Simulation summary

- GaAlO3 (R3): PBE E_form -2.35 eV atom⁻¹
- LuCd3 (Fm-3m), under 3 GPa pressure: PBEsol density of states within about 0.2 eV of the Fermi energy 0.316 states/eV per atom, average Fermi velocity 8.704 10⁵ m/s
- SnSiO4 (P2), -4.5% strain applied along the [010] axis: PBE (remark: doubtful) reciprocal of the direction-averaged inverse hole effective mass 6.497 m_e
- tetragonal ZrOS: HSE06 calculated direct gap E_g,dir 1.681 eV
- LiIn2Sn (Fm-3m): PBE (remark: doubtful) average Fermi velocity 6.674 10⁵ m/s
- B2NP (P-6m2): LDA (remark: without LO-TO splitting) highest phonon wavenumber at q = 0 (without LO–TO splitting) 1381 cm^-1
- W6Co4Ni2C (Fd-3m): PBE a-axis length 10.89 Å
- AuIn (Cm): PBEsol volume per atom 20.7 Å3/atom
- Ti2Si3C5 (R3m), -1.2% biaxial strain in the (0001) plane: r2SCAN volume per atom 11.2 Å3/atom
- CsKMnF6 (F-43m): PBE+U electron effective mass 4.34 m_e
- θ-Al2O3, -4.5% isotropic strain within the (001) plane: SevenNet-l3i5 (machine-learned potential) strain energy 42.53 meV/atom, mean biaxial stress (tension positive) -13.88 GPa
- Na2MnP2O7 (Imma): r2SCAN highest spin magnetic moment among all atomic sites 4.540 μB
- Sr2TiSnO6 (Fm-3m): LAK volume per atom 12.9 Å3/atom
- LiTaP3O10H (C2): PBEsol average distance from the Ta site to its 6 nearest neighbors 2.091 Å
- In2GaAlP4 (Cm), -3% isotropic strain within the (001) plane: r²SCAN+D3(BJ)-ATM ⟨ε_∞⟩ 8.889, long-wavelength refractive index n_∞ averaged over polarisation directions 2.981
- In2GaAlAs4 (Pmm2): r²SCAN+D3(BJ) arithmetic mean of the Voigt and Reuss shear moduli 36.64 GPa, modulus of elasticity (Hill average) 93.21 GPa, Poisson's ratio ν_H in the Hill approximation 0.272, calculated Vickers hardness (empirical relation) 5.532 GPa, aggregate compressional wave velocity V_P 4.759 km s⁻¹
- TaWCSi (R3m), +1% biaxial strain in the (0001) plane: PBE a-axis length 3.138 Å, c-axis lattice parameter 19.41 Å, crystal density 12.19 g/cm^3, avg. NN distance r_NN 2.283 Å, d_min(C–first shell) 2.121 Å, largest C–ligand distance in the first coordination shell 2.182 Å
- LaIn2Sn (P4/mmm): r2SCAN calculated energy gap 0.00 eV
- AuCu2 (I4/mmm): PBEsol a-axis length 3.045 Å, c-axis lattice parameter 8.588 Å, crystal density 13.51 g/cm^3, avg. NN distance r_NN 2.535 Å, d_min(Cu–first shell) 2.483 Å
- Li2CaTa2O7 (I4/mmm): HSE06@PBE calculated direct gap E_g,dir 4.510 eV
- NiSi (P63/mmc), started as NiAs type: MACE-MPA-0 (machine-learned potential) E_form -0.40 eV atom⁻¹; vs measured: NiSi (Pnma): formation enthalpy -86.3 kJ/mol
- PtP2 (C2/c): PET-OMat-S (machine-learned potential) bulk modulus K 126 GPa
- GeSi3 (C2/m), under 1 GPa pressure: r2SCAN minimum optical phonon frequency ω_min at the Γ point (imaginary modes negative) 99.41 cm^-1
- HfWN2 (P-6m2): LAK density of states within about 0.2 eV of the Fermi energy 0.087 states/eV per atom